Calculated properties

formula & space group & system & functional & remark & result & lab value \\
\hline
hexagonal ZnKN & No. 194 & - & r²SCAN & - & net moment 0.0 μB/atom & - \\
rhombohedral VNaO2 & No. 166 & temperature: 300 & Boltzmann equation in PET-OMat, on a structure that the potential relaxed and DFT didn't & - & mean lattice thermal conductivity at 300 K by the Boltzmann equation in a learned potential 9.83 W/(m K); lattice thermal conductivity in its best direction at 300 K by the Boltzmann equation in a learned potential 11.79 W/(m K); lattice thermal conductivity in its worst direction at 300 K by the Boltzmann equation in a learned potential 5.89 W/(m K); ratio of the best direction's lattice thermal conductivity to the worst's at 300 K by the Boltzmann equation in a learned potential 2.00; mean lattice thermal conductivity with one isotope of each element at 300 K by the Boltzmann equation in a learned potential 9.83 W/(m K); mean width of the phonons, as a share of their frequency, at 300 K by the Boltzmann equation in a learned potential 2.39 % & - \\
trigonal Nb2Bi2Li2O9 & No. 165 & - & Meep, on r2SCAN with the gap of HSE06 & - & efficiency of a flat lens's zone at 365 nm 76 % & - \\
tetragonal Pd4Fe & No. 87 & - & r2SCAN+DMFT at 600 K with a fixed double counting & - & daylight transmittance of a metal's 10 nm film by DMFT 26 %; paramagnet's gap in DMFT's optics 0.0 eV; weight of the conductivity under 0.5 eV by DMFT, as a share of the bands' 59 %; absorption coefficient at 5000 nm by DMFT 33.8 per μm; reflectance at 5000 nm by DMFT 86 %; solar absorptance of a flat surface by DMFT 30 % & - \\
delafossite AlCuO2 & No. 166 & temperature: 300 & r²SCAN & - & lattice thermal conductivity in its best direction at 300 K by the Boltzmann equation in r2SCAN 72.66 W/(m K); mean lattice thermal conductivity with one isotope of each element at 300 K by the Boltzmann equation in r2SCAN 62.67 W/(m K); share of the heat-carrying phonons' scattering that is by four-phonon collisions at 300 K by the Boltzmann equation in r2SCAN 10.1 %; free path beyond which half of the heat is carried at 300 K by the Boltzmann equation in r2SCAN 80.9 nm; lattice thermal conductivity along c at 300 K by the Boltzmann equation in r2SCAN 72.66 W/(m K); ratio of the lattice thermal conductivity to the linear expansion at 300 K in r2SCAN 9.58 MW/m & thermal conductivity 3.5 W/(m K) (delafossite, 298 K) \\
Ti3Ni20P6 & R3m & - & r2SCAN, from the Fermi surface & - & mean plasma frequency 1.30 eV & - \\
orthorhombic Au3Sc2Sb3 & No. 44 & temperature: 300, bands: hse06, carriers: holes, doping: 19 & r2SCAN's bands fitted to HSE06's (with spin-orbit coupling) & - & band gap of the bands used, in HSE06 with spin-orbit coupling 0.22 eV & - \\
higher manganese silicide Mn4Si7 & - & - & Meep, on r2SCAN with the gap of HSE06 & - & wire-grid extinction ratio at 365 nm 27.1 dB; wire-grid transmittance at 365 nm 64 % & - \\
tetragonal Cu4LaP3 & No. 129 & (112) slab & r²SCAN & - & work function 4.2 eV & - \\
rhombohedral ScMgS2 & No. 166 & - & r²SCAN & - & net moment 0.0 μB/atom & - \\
Sr4Sb2Se & Cc & (130) surface & r2SCAN+rVV10 & may be polar & surface energy 0.7 J/m2 & - \\
PS2 & P-3m1 & spin-orbit: if heavy & isotropic Eliashberg theory in r2SCAN & - & superconducting temperature by isotropic Eliashberg theory in r2SCAN, with any correction for spin-orbit coupling 11.2 K & - \\
SrRhAl4Ge2 & P4/mmm & - & r²SCAN & - & net moment 0.0 μB/atom & - \\
(SF3)(BF4) & R3m & - & r2SCAN+rVV10 & - & net moment 0.0 μB/atom & - \\
Ga7AsN8 & Cm & - & r2SCAN+rVV10 & - & net moment 0.0 μB/atom & - \\
A15 Mo3Ge & Pm-3n & (210) surface & r²SCAN & - & work function 4.4 eV & - \\
rhombohedral Cu3LiK6Si2As6 & No. 155 & - & r2SCAN with independent particles and HSE06's gap, at long wavelengths & - & long-wave birefringence by independent particles 1.158; long-wave refractive index by independent particles 2.98 & - \\
HfP2S6 & R3 & - & DD-r2SCANH with spin-orbit coupling & - & excess of the least direct gap over the band gap by DD-r2SCANH 0.06 eV & - \\
BeHgGeSiAs4 & I-4 & - & HSEsol & - & energy of formation -0.1 eV/atom & - \\
rhombohedral MoTe2 & No. 160 & gap: HSE06, wavelength: 2000, thickness: 500 & an independent-particle absorption spectrum (r2SCAN, shifted to HSE06's gap) & - & calculated height of the onset of absorption above the band gap 0.74 eV; refractive index at 2000 nm 4.14; birefringence at 2000 nm 0.592 & MoTe2 (2H, P63/mmc): refractive index 4.84 (at 1550 nm, in the basal plane, spectroscopic ellipsometry); MoTe2 (P63/mmc): size of the birefringence 1.54 (roughly, negative, for light of 1,550 nm, by spectroscopic ellipsometry, on exfoliated multilayer flakes) \\
4H-GaN & - & - & r²SCAN & - & shear modulus 114 GPa; Young's modulus 286 GPa & GaN (hexagonal, P63mc): shear modulus 121 GPa (Voigt average of measured single-crystal stiffnesses), Young's modulus 305 GPa (Voigt average of measured single-crystal stiffnesses) \\
tetragonal Si2CTe & No. 113 & (001) slab & r²SCAN & - & surface energy 0.0 J/m2 & - \\
orthorhombic AlCdSiAs3 & No. 20 & (310) slab & r²SCAN & - & ionization energy 5.4 eV & - \\
rhombohedral Ga2In6Sr3BaGe15 & No. 146 & (10-11) slab & r²SCAN & may be polar & surface energy 0.7 J/m2 & - \\
rhombohedral Bi3Po4 & No. 166 & (0001) slab & r2SCAN+rVV10 & - & surface energy 0.2 J/m2 & - \\
tetragonal GaMgBiS4 & No. 126 & (101) slab & r2SCAN+rVV10 & perhaps lowered by a distortion & surface energy 0.4 J/m2 & - \\
monoclinic MgCs2GeTe4 & No. 5 & - & r2SCAN+rVV10 & - & lattice thermal conductivity along a at 300 K by the Boltzmann equation in r2SCAN 0.38 W/(m K); lattice thermal conductivity along b at 300 K by the Boltzmann equation in r2SCAN 0.35 W/(m K); lattice thermal conductivity along c at 300 K by the Boltzmann equation in r2SCAN 0.59 W/(m K); free path beyond which half of the heat is carried at 300 K by the Boltzmann equation in r2SCAN 7.4 nm; mean lattice thermal conductivity with one isotope of each element at 300 K by the Boltzmann equation in r2SCAN 0.44 W/(m K); share of the heat-carrying phonons' scattering that is by four-phonon collisions at 300 K by the Boltzmann equation in r2SCAN 16.3 % & - \\
antifluorite Li2S & Fm-3m & - & r²SCAN & - & electronic permittivity by r2SCAN 3.63 & - \\
tetragonal MnZnS2 & No. 115 & temperature: 300, mass of: Mn, mass: 9.0 & Boltzmann equation in the hybrid HSE06, with Mn's mass set to 9 & without scattering by spins & lattice thermal conductivity along b at 300 K by the Boltzmann equation in HSE06, with one element's mass changed 20.73 W/(m K); lattice thermal conductivity along c at 300 K by the Boltzmann equation in HSE06, with one element's mass changed 16.98 W/(m K) & - \\
triclinic AgCa2O3 & No. 2 & - & r²SCAN & - & static permittivity 19 & - \\
wurtzite AlN & P63mc & - & r²SCAN & - & energy of formation -1.6 eV/atom & formation enthalpy -75 kcal/mol (298 K) \\
Sn3GeS4 & R3 & - & r2SCANh & without LO-TO splitting & top optical phonon 309 cm-1 & - \\